DFT-PBEsol gives tetragonal cadmium mercury telluride (Cd3Hg2Te5) (I-4m2) a mean atomic volume of 34.4 Å³ per atom. PET-OMat-S (machine-learned potential) predicts that monoclinic NbNi intermetallic (P21/m) has a mean atomic volume of 14.4 Å³ per atom. DFT-HSE06 gives orthorhombic PdPtIn2 intermetallic (Immm) a mean atomic volume of 17.5 Å³ per atom. DFT-HSE06 predicts that LuSc3S4F4 (I4mm) (+1.5% biaxial strain in the (110) plane) has a mean atomic volume of 14.4 Å³ per atom. vdW-DF-C09 gives Pt5Cd (P4/mmm) a mean atomic volume of 15.6 Å³ per atom. r2SCAN+D4 predicts that CF4 phase II (at 1 GPa) has a mean atomic volume of 11.4 Å³ per atom. When CF4 (C2/c) at ambient pressure is measured, the volume is 13.32 Å³/atom (diffraction). DFT-PBEsol gives Ti2TaGe3 (P2/m) a mean atomic volume of 15.6 Å³ per atom. SevenNet-0 (machine-learned potential) predicts that monoclinic Bi2AlO4F (C2/m) has a mean atomic volume of 15.0 Å³ per atom. revPBE0 predicts that Li3RhO4 (Cmmm) (+2% biaxial strain in the (010) plane) has a mean atomic volume of 9.2 Å³ per atom. PET-OMat-S (machine-learned potential) predicts that trigonal GaBNP (P3m1) has a mean atomic volume of 12.1 Å³ per atom. PET-OMAD-S (machine-learned potential) predicts that orthorhombic Ba2SrCa intermetallic (Imm2) has a mean atomic volume of 50.9 Å³ per atom. DFT-PBEsol gives cubic niobium rhodium germanide (NbRhGe) (F-43m) (+1% uniaxial strain along [110]) a mean atomic volume of 17.2 Å³ per atom. LDA+U gives trigonal nickel rhenium oxide (NiRe2O8) (P-3m1) (+3% biaxial strain in the (0001) plane) a mean atomic volume of 14.6 Å³ per atom. DFT (LDA) gives tetragonal iridium silicide (IrSi2) (I4/mcm) a mean atomic volume of 14.0 Å³ per atom. MS-B86bl predicts that stannite-type Ag2ZnGeS4 has a mean atomic volume of 21.9 Å³ per atom. DFT-r2SCAN predicts that thortveitite-type Sc2Ge2O7 (-3% biaxial strain in the (100) plane) has a mean atomic volume of 12.1 Å³ per atom.